Computed values

TaSbO5 (space group I4mm) / DFT (PBEsol) (remark: without LO-TO splitting) / highest phonon wavenumber at q = 0 (without LO–TO splitting) 994 1/cm
anatase TiO2 (space group I41/amd), +1% biaxial strain in the (001) plane / PET-OMat-S (machine-learned potential) (remark: without LO-TO splitting) / highest phonon wavenumber at q = 0 (without LO–TO splitting) 584 1/cm; vs experimental value: unstrained TiO2 (anatase, I41/amd): highest zone-centre phonon = 639 cm⁻¹ (powder, Raman)
VBiBa2O6 (space group No. 6) / MACE-MPA-0 (machine-learned potential) (remark: without LO-TO splitting) / highest phonon wavenumber at q = 0 (without LO–TO splitting) 763 1/cm
CuPt-type In0.5Ga0.5P, biaxial ε∥ = +1.5%, (0001) plane / GFN1-xTB (tight binding) (remark: without LO-TO splitting) / highest phonon wavenumber at q = 0 (without LO–TO splitting) 336 1/cm; vs experimental value: unstrained In0.5Ga0.5P (alloy, F-43m): highest zone-centre phonon = 372 cm⁻¹ (infrared transmission)
InScN2 (space group I-42d) / PET-OMAD-S (machine-learned potential) (remark: without LO-TO splitting) / highest phonon wavenumber at q = 0 (without LO–TO splitting) 599 1/cm
L10 PtNi (space group P4/mmm), at 4 GPa / MEAM (force field) (remark: without LO-TO splitting) / highest phonon wavenumber at q = 0 (without LO–TO splitting) 251 1/cm
MnCrF4 (space group Cmmm) / MACE-MPA-0 (machine-learned potential) (remark: without LO-TO splitting) / highest phonon wavenumber at q = 0 (without LO–TO splitting) 462 1/cm
CoMnS2 (space group No. 166) / PET-OMat-S (machine-learned potential) (remark: without LO-TO splitting) / highest phonon wavenumber at q = 0 (without LO–TO splitting) 287 1/cm
wurtzite CdSe (space group P63mc) / r2SCAN+SOC (remark: without LO-TO splitting) / highest phonon wavenumber at q = 0 (without LO–TO splitting) 184 1/cm
GaTe (gallium monotelluride), isolated sheet / r2SCAN meta-GGA (remark: without LO-TO splitting) / highest phonon wavenumber at q = 0 (without LO–TO splitting) 290 1/cm
AlB2-type zirconium boride (space group No. 191) / DFT (PBE) (remark: without LO-TO splitting) / highest phonon wavenumber at q = 0 (without LO–TO splitting) 772 1/cm
TaTi3Ge4Si4 (space group C2) / PET-OMat-S (machine-learned potential) (remark: without LO-TO splitting) / highest phonon wavenumber at q = 0 (without LO–TO splitting) 387 1/cm
AlCuPt2 (space group No. 119) / EAM (force field) (remark: without LO-TO splitting) / highest phonon wavenumber at q = 0 (without LO–TO splitting) 283 1/cm
InCdAlO4 (space group No. 160) / SevenNet-0 (machine-learned potential) (remark: without LO-TO splitting) / highest phonon wavenumber at q = 0 (without LO–TO splitting) 615 1/cm
ScAs (scandium monoarsenide) (space group No. 225), at the lattice parameters of ScP / DFT (PBE) (remark: without LO-TO splitting) / highest phonon wavenumber at q = 0 (without LO–TO splitting) 280 1/cm
Nb4CAs3 (space group P3m1) / PET-MAD-S 1.6 (machine-learned potential) (remark: without LO-TO splitting) / highest phonon wavenumber at q = 0 (without LO–TO splitting) 590 1/cm
Mg3Cd (space group Pm-3m) / DFT (PBEsol) (remark: without LO-TO splitting) / highest phonon wavenumber at q = 0 (without LO–TO splitting) 253 1/cm
Cd2PCl (space group No. 160) / PET-OMat-S (machine-learned potential) (remark: without LO-TO splitting) / highest phonon wavenumber at q = 0 (without LO–TO splitting) 290 1/cm
wurtzite beryllium telluride / DFT (PBEsol) (remark: without LO-TO splitting) / highest phonon wavenumber at q = 0 (without LO–TO splitting) 510 1/cm; vs experimental value: BeTe (F-43m): highest zone-centre phonon = 461 cm⁻¹ (film, Raman scattering)
Zn2MgO3 (space group No. 156), at 4 GPa / DFT (PBEsol) (remark: without LO-TO splitting) / highest phonon wavenumber at q = 0 (without LO–TO splitting) 603 1/cm
TlBiS2 (thallium bismuth disulfide) (space group No. 166) / r2SCAN meta-GGA (remark: without LO-TO splitting) / highest phonon wavenumber at q = 0 (without LO–TO splitting) 244 1/cm
Ru2NbTi (space group No. 225), at 10 GPa / DFT (PBE) (remark: without LO-TO splitting) / highest phonon wavenumber at q = 0 (without LO–TO splitting) 237 1/cm
SrCa2F6 (space group I4/mmm) / DFT (PBE) (remark: without LO-TO splitting) / highest phonon wavenumber at q = 0 (without LO–TO splitting) 390 1/cm
Mo3NbC2N2 (space group No. 156) / MACE-MPA-0 (machine-learned potential) (remark: without LO-TO splitting) / highest phonon wavenumber at q = 0 (without LO–TO splitting) 644 1/cm
TiCdPAs (space group No. 160), (0001) in-plane biaxial strain of +2%, no out-of-plane cell relaxation / PET-MAD-S 1.6 (machine-learned potential) (remark: without LO-TO splitting) / highest phonon wavenumber at q = 0 (without LO–TO splitting) 417 1/cm
orthorhombic tridymite (SiO2) (space group C2221), -1% biaxial strain in the (001) plane / DFT (PBE) (remark: without LO-TO splitting) / highest phonon wavenumber at q = 0 (without LO–TO splitting) 1216 1/cm; vs experimental value: unstrained SiO2 (P42/mnm): highest zone-centre phonon = 966.2 cm⁻¹ (Raman)
CdHgZnTe3 (space group P3m1) / Stillinger-Weber (force field) (remark: without LO-TO splitting) / highest phonon wavenumber at q = 0 (without LO–TO splitting) 263 1/cm
W4Ta (space group No. 69) / PET-OMat-S (machine-learned potential) (remark: without LO-TO splitting) / highest phonon wavenumber at q = 0 (without LO–TO splitting) 205 1/cm
Ga2SeTe2, sheet, on the lattice of Sc2SeTe2 / DFT (PBE) (remark: without LO-TO splitting) / highest phonon wavenumber at q = 0 (without LO–TO splitting) 150 1/cm
In2O (diindium monoxide) (space group No. 224) / MACE-MPA-0 (machine-learned potential) (remark: without LO-TO splitting) / highest phonon wavenumber at q = 0 (without LO–TO splitting) 236 1/cm
Hf2LaKO6 (space group No. 25) / SevenNet-0 (machine-learned potential) (remark: without LO-TO splitting) / highest phonon wavenumber at q = 0 (without LO–TO splitting) 748 1/cm
AlGa3In2Sb6 (space group No. 156) / PET-MAD-S 1.6 (machine-learned potential) (remark: without LO-TO splitting) / highest phonon wavenumber at q = 0 (without LO–TO splitting) 316 1/cm